Compound & Symmetry & System & Functional & Remark & Result & lab value \\
\hline
BaCuAs2 & No. 63 & - & GGA-PBEsol & - & atomic volume 21.9 Å3/atom & - \\
Ga3P2Sb & No. 44 & - & GGA-PBEsol & - & computed bandgap 0.65 eV & Ga3P2Sb (alloy, F-43m): band gap 1.65 eV (film) \\
WPt4Al3 & No. 123 & - & GGA-PBEsol & - & ΔEf -0.73 eV atom⁻¹ & - \\
silver tetraiodozincate & No. 111 & - & optB88-vdW & - & elastic stiffness coefficient c13 17.50 GPa; elastic stiffness coefficient c33 24.44 GPa; elastic stiffness coefficient c44 7.99 GPa; Poisson's ratio from the Hill-averaged bulk and shear moduli 0.369; vL (polycrystal) 2.171 km s⁻¹; aggregate shear-wave velocity VS 0.988 km s⁻¹ & - \\
ordered Cs0.25K0.75Cl & No. 65 & (010)-plane biaxial strain: +4.5%, cell clamped out of plane & r²SCAN+D4 & - & strain energy Es 17.14 meV atom⁻¹; avg. in-plane stress (+ = tension) 1.561 GPa & - \\
Sc3Zr & No. 65 & - & BLYP & - & ΔEf 0.03 eV atom⁻¹ & - \\
Sr2AgMg & No. 38 & - & MACE-MPA-0 (machine-learned potential) & - & bulk modulus K 19 GPa & - \\
wolframite-type nickel molybdate & - & uniaxially strained by -2.4% along [100] & PET-OMat-S (machine-learned potential) & not the ground state & atomic volume 10.8 Å3/atom & - \\
Mg3Zn3S4Se2 & No. 156 & - & PET-MAD-S 1.6 (machine-learned potential) & - & atomic volume 22.2 Å3/atom & - \\
HfNb2 & No. 189 & - & WC & - & density of states within about 0.2 eV of the Fermi energy 1.495 states/eV per atom & - \\
SrMg2Ti2O7 & Imm2 & at 4 GPa & GGA-PBEsol & - & lowest Γ-point phonon frequency excluding acoustic modes (imaginary reported as negative) -119.8 cm^-1; average electronic part of the relative permittivity 5.128; direction-averaged n(0) 2.264 & - \\
CdTlAs3O6 & R3 & - & LDA & - & computed direct band gap 2.759 eV & - \\
In2Al2NP3 & No. 25 & - & HSE & - & lowest Γ-point phonon frequency excluding acoustic modes (imaginary reported as negative) 71.17 cm^-1 & - \\
PdSi2 & No. 225 & - & GGA-PBEsol & - & atomic volume 15.9 Å3/atom & - \\
Ca2Ta2O7 & C2/m & - & r²SCAN & - & ε(0) 9.3 & Ca2Ta2O7 (monoclinic weberite polytype): static permittivity 22.6 (ceramic, microwave frequency, corrected for porosity) \\
CaIrCoSi2 & No. 119 & - & GGA-PBEsol & - & elastic stiffness coefficient c33 219.5 GPa; elastic stiffness coefficient c44 87.04 GPa; Drude plasma energy ħω_p averaged over directions 4.235 eV; Drude ħω_p (ab-plane component) 3.844 eV; intraband plasma energy for polarisation parallel to the c axis 4.924 eV; bulk resistivity × MFP, directional mean 15.80 10⁻¹⁶ Ω m² & - \\
lutetium hexaboride & No. 221 & - & rev-vdW-DF2 & - & atomic volume 9.6 Å3/atom & - \\
calcium magnesium silicide & No. 129 & - & LDA (VWN) & - & density of states within about 0.2 eV of the Fermi energy 0.122 states/eV per atom & - \\
Hg2Zn3Se4Te & R3m & +0.5% biaxial strain in the (0001) plane & r²SCAN & - & strain energy Es 0.397 meV atom⁻¹; avg. in-plane stress (+ = tension) 0.476 GPa & - \\
Ti2Ta4CN5 & No. 156 & - & r²SCAN & - & calculated density 11.77 g cm⁻³; mean nearest-neighbour (NN) spacing 2.191 Å; length of lattice vector a 2.945 Å; c-axis lattice parameter 16.93 Å; average of the 6 shortest interatomic distances from the Ta site 2.218 Å & - \\
MgZrPtAg & No. 216 & - & mBEEF & - & density of states within about 0.2 eV of the Fermi energy 0.618 states/eV per atom; Fermi-surface average of vF 4.691 10⁵ m/s & - \\
NaAlPH & P63mc & at 7.5 GPa & LDA & - & computed direct band gap 2.931 eV & - \\
KTlPb2Cl6 & No. 146 & (10-10)-plane biaxial strain: +3%, cell clamped out of plane & DD-RSH-CAM & - & computed direct band gap 5.077 eV & - \\
BeSnPAs & Cc & - & GGA-PBEsol & - & directional harmonic mean hole mass ⟨1/mh*⟩⁻¹ 0.194 m_e; polycrystalline shear modulus in the Voigt-Reuss-Hill approximation 46.88 GPa; VRH-averaged elastic modulus E 115.7 GPa; Poisson's ratio from the Hill-averaged bulk and shear moduli 0.234; vL (polycrystal) 5.362 km s⁻¹; aggregate shear-wave velocity VS 3.160 km s⁻¹ & - \\